DFT results

[PET-OMat-S (machine-learned potential)] Al4NiPtAgRh (space group Pmmm): mean atomic volume = 14.2 Å3/atom
[MACE-MPA-0 (machine-learned potential)] Ni3Pd2Co3 (space group P3m1): mean atomic volume = 12.3 Å3/atom
[PET-OMAD-S (machine-learned potential)] SiGe (space group P-3m1): mean atomic volume = 21.2 Å3/atom
[PET-MAD-S 1.6+D3(BJ) (machine-learned potential)] Zn2HgMg2Te5 (space group I-4m2): mean atomic volume = 31.3 Å3/atom
[MACE-MPA-0 (machine-learned potential)] Fe2MoB4 (space group Immm): mean atomic volume = 8.2 Å3/atom; vs measured: volume = 8.47 Å³/atom (diffraction)
[SevenNet-l3i5 (machine-learned potential)] Cd2PbK2Te4 (space group C2/m), -1% uniaxial strain along [100]: mean atomic volume = 37.0 Å3/atom
[DFT-PBEsol] Zn4PbS4Te (space group Imm2): mean atomic volume = 23.2 Å3/atom
[DFT-PBEsol] dizirconium silicide (space group Pnma), +2.4% biaxial strain in the (001) plane: mean atomic volume = 19.7 Å3/atom; vs measured: unstrained Zr2Si (I4/mcm): volume = 19.29 Å³/atom (diffraction)